According to r2SCAN+rVV10, PbIn4Te3 (I4/mcm, No. 140) has a volume per atom of 30.7 Å^3/atom.
At the DFT (PBEsol) level, NaPd3AsP5 (P21/c, No. 14) shows a volume per atom of 17.1 Å^3/atom.
According to r2SCAN meta-GGA, ZrNi8Zn5Ga2Al2 (Amm2) has a volume per atom of 12.6 Å^3/atom.
According to HSEsol, zinc orthosilicate-II has a volume per atom of 11.1 Å^3/atom. In experiments on Zn2SiO4 (R-3), the volume is 12.42 Å³/atom (diffraction).